DFT results

| crystal | symmetry | case | method | remark | result | measured |
|---|---|---|---|---|---|---|
| rock-salt GeSe | Fm-3m | - | r²SCAN | - | bulk modulus B 64 GPa | GeSe (Pnma): bulk modulus = 37.9 GPa |
| orthorhombic ordered Sn0.5Ge0.25Si0.25O2 | No. 65 | - | PBE0@PBE | - | calculated energy band gap 4.0 eV | - |
| monoclinic LuYF6 | No. 10 | - | SevenNet-l3i5 (machine-learned potential) | - | G_Hill 43.36 GPa; Hill-averaged Young's modulus 112.1 GPa; Poisson's ratio (Hill) 0.293; aggregate compressional wave velocity V_P 5.230 km s⁻¹; v_t (polycrystal) 2.829 km s⁻¹; Debye temperature from elastic constants 385.7 K | - |
| tetragonal ordered Na0.5Li0.5FeP | No. 99 | (001) biaxial strain, ε = +1% | GGA-PBEsol | - | (001) out-of-plane strain -1.102 % | - |
| cubic Pt7Cd | No. 225 | - | WC | doubtful: it includes the strain energy of another functional's geometry | E_f -0.1 eV per atom | - |
| CuSbF4 | R-3m | - | HSE03 | - | calculated smallest valence-to-conduction band gap at the same k-point 2.496 eV | - |
| rhombohedral ordered InGa0.5Al0.5O3 | No. 146 | +3% [0001] uniaxial strain, lateral dimensions fixed | GGA-PBE | - | energy difference ΔE with respect to the unstrained lattice 6.507 meV/atom; tension-positive uniaxial stress 6.615 GPa | - |
| trigonal TaTiN2 | No. 156 | - | SevenNet-l3i5 (machine-learned potential) | - | G_Hill 35.66 GPa; Hill-averaged Young's modulus 101.4 GPa; elastic tensor component C11 260.1 GPa; elastic tensor component C12 180.1 GPa; elastic tensor component C13 204.5 GPa; elastic tensor component C33 267.3 GPa | - |
| cubic AuRb | No. 221 | - | PBE+D3(BJ) | without LO-TO splitting | ω_max(Γ) 75 cm⁻¹ | - |
| Mg2GaVP4 | I-4 | +1% biaxial strain in the (100) plane | GGA-PBEsol | - | energy difference ΔE with respect to the unstrained lattice 0.773 meV/atom; half-trace of the in-plane stress tensor (compression negative) 0.580 GPa | - |
| PbZnS2 | P-6m2 | - | HSE | - | calculated smallest valence-to-conduction band gap at the same k-point 0.714 eV | - |
| hexagonal MoAsI | No. 187 | - | RPBE | - | mean density of states in a window of roughly ±0.2 eV centred on E_F 0.956 states/eV per atom | - |
| monoclinic SiC | No. 8 | - | GGA-PBEsol | - | mean density of states in a window of roughly ±0.2 eV centred on E_F 0.149 states/eV per atom | - |
| orthorhombic TiGeSi2O8 | No. 71 | under biaxial strain of +2% in the (100) plane, other dimensions fixed | HSE | - | calculated smallest valence-to-conduction band gap at the same k-point 3.389 eV | - |
| cubic Cd3Sb2 | No. 224 | - | AM05 | - | calculated energy band gap 0.0 eV | - |
| PtIrGe2 | Pmc21 | +0.8% biaxial strain in the (001) plane | GGA-PBEsol | - | maximum distance from Ir to its first-shell neighbors 3.093 Å; (001) out-of-plane strain -0.593 % | - |
| monoclinic ordered Ba0.5Ca0.5Sb2 | No. 6 | - | GGA-PBEsol | - | shortest center-to-vertex distance in the Sb coordination polyhedron 2.934 Å; maximum distance from Sb to its first-shell neighbors 3.629 Å | - |
| rhombohedral ordered In0.25Al0.75Sb0.25As0.75 | No. 160 | - | optB88-vdW | doubtful: it includes the strain energy of another functional's geometry | E_f -0.4 eV per atom | - |
| orthorhombic CsO | No. 71 | (100) biaxial strain, ε = -1% | PET-MAD-S 1.6 (machine-learned potential) | - | energy difference ΔE with respect to the unstrained lattice 0.961 meV/atom; half-trace of the in-plane stress tensor (compression negative) -0.544 GPa | - |
| trigonal Ta2CoBa3O9 | No. 164 | - | r²SCAN | - | density 7.928 g cm⁻³; mean nearest-neighbour distance 2.165 Å; cell length a 5.769 Å; unit-cell edge length c 7.098 Å; average nearest-neighbor distance at the 6-coordinate Co site 2.113 Å | a = 5.775, c = 7.091 Å (hexagonal (trigonal) triple perovskite, 300 K, powder XRD) |
| orthorhombic Ge2BiSb3Se8 | No. 21 | - | GGA-PBE | - | cell length a 8.161 Å; cell length b 11.43 Å; unit-cell edge length c 8.155 Å; density 5.898 g cm⁻³; mean nearest-neighbour distance 2.837 Å | - |
| hexagonal VTi2 | No. 187 | - | SevenNet-0 (machine-learned potential) | - | E_f 0.1 eV per atom | - |
| In5P3Sb2 | Cm | +3.6% biaxial strain in the (001) plane | GGA-PBEsol | - | energy difference ΔE with respect to the unstrained lattice 19.17 meV/atom; half-trace of the in-plane stress tensor (compression negative) 2.857 GPa | - |
| rhombohedral BiRbF4 | No. 166 | - | GGA-PBEsol | - | E_f -2.6 eV per atom | - |
| ScHF2 | P4/mmm | - | SevenNet-l3i5 (machine-learned potential) | - | E_f -2.7 eV per atom | - |
| trigonal ordered GaSe0.75S0.25 | No. 156 | (0001) biaxial strain, ε = -1.5% | HSE06@PBE | - | calculated energy band gap 2.0 eV | - |
| orthorhombic Ti2PbCaO6 | No. 25 | - | HSEsol | - | calculated smallest valence-to-conduction band gap at the same k-point 4.307 eV | - |
| hexagonal Pt6HfSi6 | No. 191 | - | PET-OMat-S (machine-learned potential) | without LO-TO splitting | ω_max(Γ) 458 cm⁻¹ | - |
| rhombohedral Co3TaLi4O8 | No. 166 | - | r²SCAN+rVV10 | - | magnetic moment per atom 0.6 Bohr magnetons per atom | - |
| HfTi3O8 | P2 | +3% biaxial strain in the (001) plane, other dimensions held | GGA-PBEsol | doubtful | conduction-band effective mass 2.69 m_e | - |
| monoclinic NiCo2Ru2Si10 | No. 8 | (001) biaxial strain, ε = +3% | MACE-MPA-0 (machine-learned potential) | - | energy difference ΔE with respect to the unstrained lattice 14.52 meV/atom; half-trace of the in-plane stress tensor (compression negative) 5.371 GPa | - |
| hexagonal Sc4GeAlC2 | No. 187 | uniaxially strained by +1.5% along [0001] | GGA-PBE | - | mean atomic volume 17 A^3/atom | - |